monoclinic Be2Si2BiAs3 (C2, no. 5) | TPSS | average volume per atom 21.1 Å³ per atom
tetragonal SnZrLaKO6 (I-4, no. 82) | DFT (PBEsol) | average volume per atom 13.5 Å³ per atom
rhombohedral ordered Ge1.5Si1.5C2 (R3m, no. 160), at a pressure of 1 GPa | GFN1-xTB (tight binding) (remark: doubtful: it relaxed to a cell whose proportions differ from the given one's by over 8%) | average volume per atom 14.2 Å³ per atom
Sc3Ir2Zn (P4/mmm) | DFT (r2SCAN) | average volume per atom 17.2 Å³ per atom
Pd3Cu7 (C2/m), -1.2% uniaxial strain along [001] | hybrid DFT (HSE06) | average volume per atom 12.9 Å³ per atom
monoclinic ordered Mg0.2Cd0.4Hg0.4Te (C2/m, no. 12), at a pressure of 4 GPa | DFT (r2SCAN) | average volume per atom 26.3 Å³ per atom
Ti3Cu2AgS8 (R-3m) | DFT (r2SCAN) | average volume per atom 18.3 Å³ per atom
hcp Ti | DFT (PBEsol) | average volume per atom 16.6 Å³ per atom; vs lab value: volume = 17.64 Å³/atom (diffraction)
tetragonal Li8AuCu (I4_1/a, no. 88) | HSE12s | average volume per atom 16.6 Å³ per atom
rhombohedral Ti3TaO8 (R-3, no. 148) | hybrid DFT (HSE06) | average volume per atom 9.8 Å³ per atom
In4GaN5 (I-4) | r2SCAN+D4 | average volume per atom 14.5 Å³ per atom
Ba4PtAu (C2/m) | hybrid DFT (HSE06) | average volume per atom 48.8 Å³ per atom
CH6F6N3As (R-3m), at 4.5 GPa | r2SCAN+rVV10 | average volume per atom 8.0 Å³ per atom
Mg3Hg5S8 (R3m) | PET-OMAD-S (machine-learned potential) | average volume per atom 24.2 Å³ per atom
ZrIr7 (Fm-3m), +2% uniaxial strain along [110] | GFN1-xTB (tight binding) | average volume per atom 16.6 Å³ per atom
hexagonal IrCaO3 (P6_322, no. 182), biaxially strained by +0.5% in the (0001) plane | CHGNet 0.3.0 (machine-learned potential) | average volume per atom 14.1 Å³ per atom; vs lab value: unstrained IrCaO3 (Cmcm): volume = 11.30 Å³/atom (100 K, diffraction)